Calculated properties

formula & symmetry & system & measured & theory & remark & result \\
\hline
cubic Pt7Cu & Fm-3m & Ag_Cu defect, 1 out of 4 & - & AM05 & doubtful: it includes the strain energy of another functional's geometry & substitutional energy 0.5 eV \\
Cs2K2OsO4 & C2/m & - & - & r2SCAN+D3(BJ)-ATM & - & largest on-site spin moment 0.955 μ_B \\
trigonal CdZn7Te8 & P3m1 & In_Zn defect (site 5 of 7), 1 out of 21 & - & DFT (r2SCAN) & - & a 4.371 angstrom; unit-cell edge length c 28.86 angstrom; ⟨dNN⟩ (dopant site, 4-fold coordination) 2.949 angstrom; lattice volume change on a per-atom basis 1.627 % \\
B2 RhAl & Pm-3m & Re substituting for Al, 1 in 16 & - & r2SCAN+D3(BJ)-ATM & - & substitutional energy 4.6 eV \\
triclinic Zn3As2O8 & P-1 & - & Zn3As2O8 (P21/c): volume 13.25 Å³/atom (diffraction) & DFT (r2SCAN) & - & volume 12 Å3/atom \\
triclinic InSeO3F & P-1 & - & - & SevenNet-l3i5 (machine-learned potential) & - & volume 15 Å3/atom \\
MAX-phase Ta2GaC & - & Ir_Ta defect, 1 out of 16 & - & DFT-PBEsol & - & DOS near EF (about ±0.4 eV) 0.369 states/eV per atom \\
rhombohedral MgZnAl4O8 & R3m & S_O defect (next to 2 Al, 1 Mg and 1 Zn), 1 out of 16 & - & SevenNet-l3i5+D3(BJ) (machine-learned potential) & - & substitutional energy 5.0 eV \\
Co3PdNi2 & P4/mmm & (110) surface, 5.3 Å film & - & HISS & doubtful: it includes the strain energy of another functional's geometry & surface formation energy 1.0 J/m2 \\
orthorhombic ZrCoGe (010) & Pnma & 7.8-Å-thick slab & - & DFT-PBEsol & - & WF 4.3 eV \\
monoclinic In2MnZr2Se6 (010) & C2/m & 11.3-Å-thick slab & - & hybrid DFT (HSE06) & - & total magnetic moment per atom 0.5 Bohr magnetons per atom \\
tetragonal WRu2Ga & P4/mmm & - & - & DFT (r2SCAN) & - & DOS near EF (about ±0.4 eV) 0.574 states/eV per atom \\